Computed values

formula & symmetry & system & theory & remark & result & observed \\
\hline
In2AlAs3 & P3m1 & - & DFT (PBEsol) & - & average nearest-neighbour interatomic distance 2.540 angstrom; a 4.204 angstrom; c-axis lattice parameter 10.30 angstrom; average distance from In to its 4 nearest neighbors 2.608 angstrom & - \\
AgIr & P4/mmm, #123 & (1,1) superlattice & DFT (PBE) & - & orientationally averaged unscreened plasma frequency 7.093 eV; intraband plasma frequency ω_p (E ∥ ab) 8.092 eV; Drude plasma energy ħω_p along the c axis 4.470 eV; ρ_0λ averaged over transport directions 5.061 10⁻¹⁶ Ω m²; product of resistivity and electron mean free path in the ab plane 4.003 10⁻¹⁶ Ω m²; (ρλ)_c 10.72 10⁻¹⁶ Ω m² & - \\
MgCdSe₂ & P3m1, #156 & - & PBE+D3(BJ) & - & computed band gap E_g 1.26 eV & - \\
BaSrMnWO6 & F-43m & 1 + 1 superlattice & DFT (PBE) & - & computed band gap E_g 0.00 eV & - \\
matlockite-type BaFBr & P4/nmm, #129 & - & PBE+SOC & - & computed band gap E_g 5.07 eV & band gap 8.3 eV (excitation spectrum threshold) \\
HfZrTi₂N₄ & P2/m, #10 & (2,2) superlattice & r²SCAN+rVV10 & - & DOS near E_F (about ±0.4 eV) 0.377 states/eV per atom & - \\
zirconium tetrachloride (ZrCl₄) & P2/c, #13 & - & r²SCAN+D3(BJ) & - & average distance from Zr to its 6 nearest neighbors 2.498 angstrom & - \\
In & I4/mmm & - & DFT (PBE) & - & density 6.929 g/cm^3; average distance from In to its 12 nearest neighbors 3.392 angstrom & density 7.31 g/cm³ (face-centred tetragonal, 293 K) \\
Cs₂Cd₂Br₃Cl₃ & R-3m, #166 & (1,1) superlattice & PET-MAD-S 1.6 (machine-learned potential) & - & formation energy from the elements -1.69 eV atom⁻¹ & - \\
Pb₂HfZrO₆ & P4mm, #99 & (1,1) superlattice & HSE06@PBE & - & computed band gap E_g 3.22 eV & - \\
cristobalite-type boron phosphate & I-4, #82 & - & DFT (PBEsol) & - & CBM effective mass 0.57 m0 & - \\
WMoCo₃Ni₃ & P-6m2, #187 & (1,1) superlattice & RPBE & - & DOS near E_F (about ±0.4 eV) 0.991 states/eV per atom & - \\
NbSTe & R3m, #160 & - & rev-vdW-DF2 & - & formation energy from the elements -0.83 eV atom⁻¹ & - \\
Rh₂SiGe & P2₁/c, #14 & (2,2) superlattice & DFT (r2SCAN) & - & density 8.811 g/cm^3; average nearest-neighbour interatomic distance 2.413 angstrom; a 6.581 angstrom; unit-cell parameter b 6.314 angstrom; c-axis lattice parameter 5.562 angstrom; conventional unit-cell parameter β 90.09 ° & - \\
CoNiCu₂Al₄ & P4/mmm, #123 & (1,1) superlattice & DFT (r2SCAN) & - & DOS near E_F (about ±0.4 eV) 0.251 states/eV per atom; spin polarisation of the electronic states near the Fermi level 1.23 %; max. atomic spin moment m_s 0.772 μB & - \\
HfSTe & - & two-dimensional crystal & MS2 & doubtful: it includes the strain energy of another functional's geometry & formation energy from the elements -1.24 eV atom⁻¹ & - \\
NbMoS₄ & Cm, #8 & - & r²SCAN+D3(BJ) & - & volume per atom 18.4 Å^3/atom & - \\
Sb2Se2Te & - & sheet & PBE+D3 & doubtful & electron affinity χ 3.93 eV & - \\
cubic BaCl2 & Fm-3m & - & PET-MAD-S 1.6 (machine-learned potential) & - & longitudinal acoustic velocity (polycrystalline average) 3.695 km s⁻¹; polycrystalline shear wave velocity 1.888 km s⁻¹; Debye temperature from elastic wave velocities 196.4 K & - \\
indium monosulfide (InS) & - & two-dimensional crystal, bilayer, one layer rotated by 180°, S directly above In & PBE+D3(BJ) & - & a 3.863 angstrom; average nearest-neighbour interatomic distance 2.529 angstrom; geometric thickness (center to center of the outermost atoms) 13.28 angstrom; interlayer separation d (center to center) 8.105 angstrom & - \\
SbNbC₂ & - & two-dimensional crystal & SCAN & doubtful & E_vac − E_VBM 6.02 eV & - \\
LiCuTa₂O₆ & R32, #155 & (1,1) superlattice & DFT (PBEsol) & - & CBM effective mass 0.61 m0 & - \\
Bi₂Se₂Te & - & two-dimensional crystal & HSE06@PBE & - & E_vac − E_VBM 6.20 eV & - \\
BST50 (BaSrTi₂O₆) & R-3m, #166 & (2,2) superlattice & rigid-ion Morse (force field) & - & volume per atom 12.5 Å^3/atom & - \\
EuSrAg₂As₂ & P-3m1, #164 & - & rSCAN & doubtful: it includes the strain energy of another functional's geometry & formation energy from the elements -0.90 eV atom⁻¹ & - \\
Hf₃Zr₃AlSn & R3, #146 & (1,1) superlattice & PET-OMat-S (machine-learned potential) & - & volume per atom 21.5 Å^3/atom & - \\
Hf₂Zr₂CN₃ & Cm, #8 & (4,4) superlattice & PET-OMAD-S (machine-learned potential) & - & volume per atom 11.8 Å^3/atom & - \\
Ti₂TaCrC₂ & P6₃/mmc, #194 & - & DFT (PBEsol) & - & volume per atom 12.2 Å^3/atom & - \\
HgPbMg₂Se₄ & P3m1, #156 & (1,1) superlattice & DFT (PBEsol) & - & volume per atom 29.6 Å^3/atom & - \\
Al2Ga2P2AsSb & Cm & 2 + 2 superlattice & PBE+D3 & - & computed band gap E_g 0.59 eV & - \\
MoSe2 & - & sheet, two layers, turned 180°, Se over Mo & vdW-DF & - & E_vac − E_VBM 5.28 eV & - \\
NaAgCl₂ & P4/mmm, #123 & (1,1) superlattice & DFT (PBEsol) & - & compression modulus 41 GPa & - \\